TaGe [Fm-3m] by DFT-HSE06 (remark: without LO-TO splitting) => highest zone-center phonon 246 cm-1
monoclinic Zn5S2SeTe2 [Cm], under biaxial strain of +2% in the (001) plane by DFT-r2SCAN (remark: without LO-TO splitting) => highest zone-center phonon 303 cm-1
BeZn2Te3 [P3m1], at 0.5 GPa by HSEsol (remark: without LO-TO splitting) => highest zone-center phonon 485 cm-1
orthorhombic NbVO5 [Ama2], +3.6% biaxial strain parallel to (001), zero out-of-plane strain by DFT-r2SCAN (remark: without LO-TO splitting) => highest zone-center phonon 1015 cm-1
trigonal Ba2ZnF6 [P-3m1], uniaxial strain ε = +1.5% along [0001] by DFT-r2SCAN (remark: without LO-TO splitting) => highest zone-center phonon 451 cm-1
tetragonal Ca2LaAlN [P4/mmm] by HISS (remark: without LO-TO splitting) => highest zone-center phonon 248 cm-1
monoclinic MgZn3S4 [Pm] by DFT-PBEsol (remark: without LO-TO splitting) => highest zone-center phonon 367 cm-1
monoclinic SrH2CaO2BrCl [Cm], in the SrH2PbO2BrCl lattice by DFT-PBEsol (remark: without LO-TO splitting) => highest zone-center phonon 3667 cm-1
orthorhombic Zr4RuCu [Cmmm] by DFT-HSE06 (remark: without LO-TO splitting) => highest zone-center phonon 236 cm-1
indium antimonide, uniaxial strain ε = +1.2% along [110] by DFT-PBEsol (remark: without LO-TO splitting) => highest zone-center phonon 175 cm-1 [observed: unstrained InSb (zincblende, F-43m): highest zone-centre phonon 179.6 cm⁻¹ (300 K, polarized micro-Raman)]
tetragonal Ca10CuAg [I4/mmm] by DFT-r2SCAN (remark: without LO-TO splitting) => highest zone-center phonon 181 cm-1
trigonal SnPbSi [P-3m1] by MACE-MPA-0 (machine-learned potential) (remark: without LO-TO splitting) => highest zone-center phonon 320 cm-1
KBi2NbO6 [C2/m] by PBE0 (remark: without LO-TO splitting) => highest zone-center phonon 862 cm-1
hexagonal lead telluride [P6_3/mmc], +2.4% biaxial strain parallel to (11-20), zero out-of-plane strain by MACE-MPA-0 (machine-learned potential) (remark: without LO-TO splitting) => highest zone-center phonon 96 cm-1 [observed: unstrained PbTe (Fm-3m): highest zone-centre phonon 31.7 cm⁻¹ (a transverse optical mode, at 300 K)]
trigonal BaSrSeSO8 [P3m1], under biaxial strain of -1% in the (10-10) plane by DFT-PBEsol (remark: without LO-TO splitting) => highest zone-center phonon 1140 cm-1
Ta2Nb [I4/mmm] by BEEF-vdW (remark: without LO-TO splitting) => highest zone-center phonon 178 cm-1
rhombohedral C3Si5Ge8 [R3m] by DFT-PBEsol (remark: without LO-TO splitting) => highest zone-center phonon 629 cm-1
trigonal Nb2Os [P-3m1] by DFT-r2SCAN (remark: without LO-TO splitting) => highest zone-center phonon 251 cm-1
trigonal MgZn2Sb2 [P-3m1] by DFT-r2SCAN (remark: without LO-TO splitting) => highest zone-center phonon 200 cm-1
orthorhombic KNa2AuO2 [Pnnm] by DFT-HSE06 (remark: without LO-TO splitting) => highest zone-center phonon 618 cm-1
rhombohedral zinc metasilicate [R-3c] by MACE-MPA-0 (machine-learned potential) (remark: without LO-TO splitting) => highest zone-center phonon 989 cm-1
tetragonal dimanganese phosphide [I4/mcm] by DFT-PBEsol (remark: without LO-TO splitting) => highest zone-center phonon 512 cm-1
rhombohedral Y2ZnGeO6 [R3] by DFT-r2SCAN (remark: without LO-TO splitting) => highest zone-center phonon 691 cm-1
chalcopyrite CuGaTe2 [I-42d], +1.5% uniaxial strain along [001] by MACE-MPA-0 (machine-learned potential) (remark: without LO-TO splitting) => highest zone-center phonon 191 cm-1
M'-yttrium tantalate, [010]–[100] shear strain: +1.5% by DFT-HSE06 (remark: without LO-TO splitting) => highest zone-center phonon 827 cm-1 [observed: unstrained YTaO4 (M' (modified monoclinic), P2/c): highest zone-centre phonon 818 cm⁻¹ (powder, Raman-active modes only, Raman spectroscopy)]
ZrAuBr6 [P-1] by HSE06+D3(BJ) (remark: without LO-TO splitting) => highest zone-center phonon 253 cm-1
CsCl-type LiPd, under biaxial strain of +3% in the (111) plane by DFT (LDA) (remark: without LO-TO splitting) => highest zone-center phonon 432 cm-1
Mg3Pt4Zn [I4/mmm] by DFT-r2SCAN (remark: without LO-TO splitting) => highest zone-center phonon 341 cm-1
orthorhombic Sc4AlN5 [Immm] by DFT-r2SCAN (remark: without LO-TO splitting) => highest zone-center phonon 710 cm-1
monoclinic Cd5ZnSeS3Te2 [Cm] by PET-OMAD-S (machine-learned potential) (remark: without LO-TO splitting) => highest zone-center phonon 290 cm-1
trigonal Ba2TeCl2 [P-3m1] by PET-OMat-S (machine-learned potential) (remark: without LO-TO splitting) => highest zone-center phonon 149 cm-1
tetragonal La2GaNiB2N2 [P-4m2] by DFT-HSE06 (remark: without LO-TO splitting) => highest zone-center phonon 1039 cm-1